Computed values

- hexagonal MoFeCo2P2 (space group No. 189), neutral N at an interstitial site (N_i), 36-atom cell: DFT-PBE max. displacement of host atoms 0.870 Å
- WMoSe4 (space group Pmma): PBE+D3(BJ) unit-cell parameter a 12.74 Å, unit-cell parameter b 3.277 Å, unit-cell parameter c 5.677 Å, D_calc 8.347 g/cm^3, mean nearest-neighbour distance 2.529 Å, average layer spacing d_avg 6.369 Å
- ZrHfC2 (space group P4/mmm): WC N(E) within ~0.4 eV of E_F 0.153 states/eV per atom
- tetragonal SnSiO4 (space group No. 113), (100) slab, 9.1 Å film: MACE-MPA-0+D3(BJ) (machine-learned potential) surface energy 1.26 J/m2
- TlF-I (space group P4/nmm): DFT-PBE (remark: doubtful) orientationally averaged effective hole mass (harmonic average) 0.929 mₑ
- tetragonal PtPdSi (space group No. 119), substitutional Au impurity at the Pt site (Au_Pt), 1 in 8: DFT-PBEsol (remark: doubtful) substitution energy E_sub 1.34 eV
- Mg4P2Se (space group P4/mmm), neutral P vacancy, 28-atom cell: DFT (LDA) N(E) within ~0.4 eV of E_F 0.245 states/eV per atom
- monoclinic InGa2Al3N6 (space group No. 8), substitutional C impurity at the N site (C_N) (next to 1 Al, 1 Ga and 2 In), 1 in 18: DFT-r2SCAN (remark: doubtful: two programs disagree under PBEsol) M_tot per cell 0.998 μB
- tetragonal B2Te5 (space group No. 87): PET-OMAD-S (machine-learned potential) volume per atom 25.3 Å^3/atom
- rhombohedral SbScSe2Te (space group No. 160), free-standing 2D crystal, 1 layer: PBE+D3(BJ) formation energy -0.73 eV/atom
- tetragonal TiNbO4 (space group No. 119), (100) slab, 7.8 Å film: DFT-PBEsol work function φ 3.86 eV
- zinc-blende FeN, (110) slab, 4.4 Å film: DFT-PBEsol (remark: doubtful) N(E) within ~0.2 eV of E_F 0.811 states/eV per atom
- HfSSe (space group P3m1), neutral S interstitial, 27-atom cell, from the pure elements: PBE+D3(BJ) energy of formation 1.51 eV
- orthorhombic Nb2W3 (space group No. 69), (010) slab, 6.8 Å film: DFT-PBEsol mean nearest-neighbour distance 2.722 Å, vertical distance between the film's topmost and bottommost nuclei 4.604 Å, minimum distance between any two atoms 2.684 Å
- hexagonal LiPd (space group No. 187), (11-20) slab, 5.5 Å film: DFT-PBEsol surface energy 1.37 J/m2
- 1T-HfS2 (space group No. 164): SCAN (remark: doubtful: it includes the strain energy of another functional's geometry) formation energy -1.78 eV/atom
- monoclinic Li4Cl3Br (space group No. 12), (010) slab, 7.3 Å film: DFT-PBE calculated bandgap energy 4.87 eV
- tetragonal YGe2TaO8 (space group No. 82): DFT-PBEsol (remark: doubtful) CBM effective mass 1.22 mₑ
- triclinic RbAuIBr2 (space group No. 2), neutral Br-site vacancy (V_Br) (4-fold site), 30-atom cell, from the pure elements: PET-MAD-S 1.6 (machine-learned potential) (remark: doubtful) energy of formation 1.13 eV
- alpha-LiAlO2: DFT-PBEsol volume per atom 8.1 Å^3/atom; vs observed: LiAlO2 (P41212): volume 10.43 Å³/atom (345 K, diffraction)
- tetragonal PbTiO3 (space group P4mm), Ta substituting for Ti, 25% Ta: DFT-r2SCAN (remark: doubtful) M_tot per cell 0.125 μB, largest on-site spin moment 0.053 μB
- fluorite-type CoSi2, (111) slab, 15.3 Å film: DFT-PBEsol surface energy 1.70 J/m2
- orthorhombic SiGe (space group No. 44), neutral Si-site vacancy (V_Si), 32-atom cell, Ge-rich: RPBE (remark: doubtful: it includes the strain energy of another functional's geometry) energy of formation 2.33 eV
- monoclinic K3NdP2O8 (space group No. 11): DFT-PBEsol unit-cell parameter a 7.412 Å, unit-cell parameter b 5.640 Å, unit-cell parameter c 9.522 Å